Calculated properties

Formula	Space group	System	Theory	Remark	Result	measured
Cs2PoBr6	Fm-3m	In substituting for Po, 1 in 4	DFT-r2SCAN	-	lattice parameter a 11.09 angstrom; ⟨d_NN⟩ (dopant site, 6-fold coordination) 2.689 angstrom; ΔV_atom/V_atom -1.760 %	-
VCrFe2	F-43m	Ru substituting for Fe (next to 4 Cr and 4 Fe), 6.25% Ru	DFT-PBEsol	-	lattice parameter a 5.654 angstrom; ⟨d_NN⟩ (dopant site, 8-fold coordination) 2.482 angstrom; ΔV_atom/V_atom 1.205 %	-
zirconium ruthenium telluride Zr6RuTe2	P31m, #157	substitutional sulfur on the tellurium site, 1 out of 6	DFT-r2SCAN	-	lattice parameter a 7.815 angstrom; unit-cell parameter c 3.615 angstrom; ⟨d_NN⟩ (dopant site, 9-fold coordination) 2.883 angstrom; ΔV_atom/V_atom -2.025 %	-
Np-Ni compound NpNi2	Fd-3m, #227	-	DFT-PBEsol	doubtful	lattice parameter a 6.930 angstrom	a = 7.098 Å (Laves phase, polycrystal)
Ti4CoCu3	P4mm	Ag substituting for Cu (next to 2 Co, 6 Cu and 6 Ti), 1 in 12	DFT-r2SCAN	-	lattice parameter a 4.326 angstrom; unit-cell parameter c 5.994 angstrom; ⟨d_NN⟩ (dopant site, 14-fold coordination) 2.824 angstrom; ΔV_atom/V_atom 1.321 %	-
ordered Cs0.5K0.5C	Pnma, #62	-	DFT-HSE06	-	lattice parameter a 8.288 angstrom; unit-cell parameter b 5.921 angstrom; unit-cell parameter c 9.002 angstrom; density ρ 2.947 g/cm^3; ⟨d_NN⟩ 2.216 angstrom; minimum distance between any two atoms 1.257 angstrom	-
Hf6CN	P-31c, #163	substitutional zirconium on the hafnium site, 1 out of 24	DFT-r2SCAN	-	lattice parameter a 5.610 angstrom; unit-cell parameter c 10.44 angstrom; ⟨d_NN⟩ (dopant site, 2-fold coordination) 2.283 angstrom; ΔV_atom/V_atom 0.217 %	-
calcium fluoride CaF2	Pnma, #62	-	DFT-HSE06	-	lattice parameter a 5.972 angstrom; unit-cell parameter b 3.609 angstrom; unit-cell parameter c 7.025 angstrom; density ρ 3.425 g/cm^3; ⟨d_NN⟩ 2.323 angstrom; average distance between F and its 3 nearest neighbours 2.359 angstrom	a = 6.018, b = 3.614, c = 7.023 Å (single crystal, single-crystal X-ray diffraction, on the paper's own axes); CaF2 (CaF2 type, Fm-3m): density = 3.18 g/cm³
Na-Li-La-Bi compound NaLi2LaBi2	C2/m, #12	-	DFT-r2SCAN	-	lattice parameter a 8.349 angstrom; unit-cell parameter b 4.819 angstrom; unit-cell parameter c 7.759 angstrom	-
lanthanum tin bromide La5Sn3Br	P63/mcm, #193	-	DFT-r2SCAN	-	lattice parameter a 9.720 angstrom; unit-cell parameter c 7.022 angstrom	a = 9.637, c = 6.931 Å
lenaite (AgFeS2)	-	-	DFT-r2SCAN	-	lattice parameter a 5.656 angstrom; unit-cell parameter c 10.39 angstrom	a = 5.66, c = 10.3 Å (chalcopyrite, 298 K)
tantalum arsenide TaAs	I41md, #109	substitutional cadmium on the tantalum site, 5.56% Cd doping	DFT-r2SCAN	-	lattice parameter a 3.459 angstrom; unit-cell parameter c 11.75 angstrom; ⟨d_NN⟩ (dopant site, 6-fold coordination) 2.713 angstrom; ΔV_atom/V_atom 1.287 %	-
NiAs-type AlAs	P63/mmc	-	DFT-r2SCAN	-	lattice parameter a 3.751 angstrom; unit-cell parameter c 5.931 angstrom	-
YZn4Ga2	Cmmm	-	DFT-r2SCAN	-	lattice parameter a 4.064 angstrom; unit-cell parameter b 14.42 angstrom; unit-cell parameter c 4.031 angstrom; density ρ 6.886 g/cm^3; ⟨d_NN⟩ 2.579 angstrom; minimum distance between any two atoms 2.429 angstrom	-
ordered Ga0.6Al0.4N	Imm2, #44	substitutional zinc on the gallium site (site 1 of 2), 1 out of 15	DFT-r2SCAN	-	lattice parameter a 3.142 angstrom; unit-cell parameter b 15.76 angstrom; unit-cell parameter c 4.448 angstrom; ⟨d_NN⟩ (dopant site, 4-fold coordination) 2.006 angstrom; ΔV_atom/V_atom 0.266 %	-
Ag4CuS2	R-3m	-	DFT-r2SCAN	-	lattice parameter a 4.520 angstrom; unit-cell parameter c 21.67 angstrom; density ρ 7.266 g/cm^3; ⟨d_NN⟩ 2.488 angstrom; minimum distance between any two atoms 2.252 angstrom	-
Hf-Pd-Ag compound Hf2PdAg3	P4mm, #99	substitutional copper on the palladium site, 1 out of 4	DFT-PBEsol	-	lattice parameter a 3.467 angstrom; unit-cell parameter c 8.718 angstrom; ⟨d_NN⟩ (dopant site, 10-fold coordination) 2.813 angstrom; ΔV_atom/V_atom -0.527 %	-
manganese vanadium sulfide MnV2S6	C2/m, #12	-	rVV10	-	lattice parameter a 14.99 angstrom; unit-cell parameter b 3.227 angstrom; unit-cell parameter c 7.037 angstrom; density ρ 3.621 g/cm^3; ⟨d_NN⟩ 2.310 angstrom; angle between the a and c axes of the conventional cell 109.8 °	-
Nb-Ni compound Nb2Ni	I4/mcm, #140	-	DFT-r2SCAN	-	lattice parameter a 6.205 angstrom; unit-cell parameter c 4.855 angstrom; density ρ 8.689 g/cm^3; ⟨d_NN⟩ 2.565 angstrom; minimum distance between any two atoms 2.427 angstrom	-
lithium tantalum oxide Li7TaO6	R3, #146	substitutional cobalt on the lithium site (site 1 of 3), 1 out of 14	DFT-r2SCAN	-	lattice parameter a 5.523 angstrom; unit-cell parameter c 14.65 angstrom; ⟨d_NN⟩ (dopant site, 3-fold coordination) 2.194 angstrom; ΔV_atom/V_atom 0.784 %	-
HgZnSe2	P-4m2	-	DFT-HSE06	-	lattice parameter a 4.179 angstrom; unit-cell parameter c 5.980 angstrom	-
Pt-Au compound PtAu2	I4/mmm, #139	substitutional iron on the platinum site, 1 out of 9	DFT-r2SCAN	-	lattice parameter a 2.886 angstrom; unit-cell parameter c 11.99 angstrom; ⟨d_NN⟩ (dopant site, 12-fold coordination) 2.814 angstrom; ΔV_atom/V_atom -0.175 %	-
gamma TiAl	-	substitutional tantalum on the titanium site, 1 out of 16	DFT-r2SCAN	-	lattice parameter a 2.814 angstrom; unit-cell parameter c 4.060 angstrom; ⟨d_NN⟩ (dopant site, 12-fold coordination) 2.835 angstrom; ΔV_atom/V_atom 0.141 %	-
Ge2SbSe3	P21/m	-	r²SCAN+rVV10	-	lattice parameter a 7.899 angstrom; unit-cell parameter b 3.707 angstrom; unit-cell parameter c 10.62 angstrom; density ρ 5.384 g/cm^3; ⟨d_NN⟩ 2.534 angstrom; angle between the a and c axes of the conventional cell 90.05 °	-